{"formula": "tetragonal TlS", "sg": "I4/mcm, tetragonal", "case": "at 8 GPa", "xc": "PBEsol", "volume [Å³/atom]": 21.2, "measured": "TlS (I4/mcm) at ambient pressure: volume = 25.76 Å³/atom (diffraction)"}
{"formula": "MgCl2", "case": "sheet", "xc": "PBE", "ionization energy [eV]": 8.78}
{"formula": "Nb3AsP2", "sg": "C2, monoclinic", "xc": "r2SCAN+rVV10", "energy of formation [eV/atom]": -1.02}
{"formula": "NiPt2TiSi4", "sg": "Pm, monoclinic", "case": "+0.75% uniaxial strain along [010]", "xc": "MACE-MPA-0 (machine-learned potential)", "volume [Å³/atom]": 14.6}
{"formula": "SnSSe", "sg": "P-3m1", "case": "+1.5% biaxial strain in the (0001) plane", "xc": "WC", "calculated band gap [eV]": 0.52, "measured": "SnSSe (alloy, P-3m1): band gap = 1.59 eV (nanostructure, diffuse reflectance)"}
{"formula": "GaIn5N6", "sg": "P3m1, trigonal", "case": "+3% biaxial strain in the (0001) plane, other dimensions held", "xc": "PET-OMat-S (machine-learned potential)", "energy relative to the unstrained cell [meV/atom]": 23.73, "mean in-plane stress, positive in tension [GPa]": 7.645}
{"formula": "TiZr2Hf3N6", "sg": "C2/m, monoclinic", "case": "+3.6% uniaxial strain along [001], other dimensions held", "xc": "r2SCAN", "remark": "doubtful", "energy relative to the unstrained cell [meV/atom]": 19.38}
{"formula": "Zr2HfCN2", "sg": "Imm2, orthorhombic", "case": "+5.4% shear strain between [010] and [100]", "xc": "PBEsol", "mean distance to the nearest neighbour [Å]": 2.275, "shortest distance from Hf to its first shell of neighbours [Å]": 2.258, "longest distance from Hf to its first shell of neighbours [Å]": 2.284}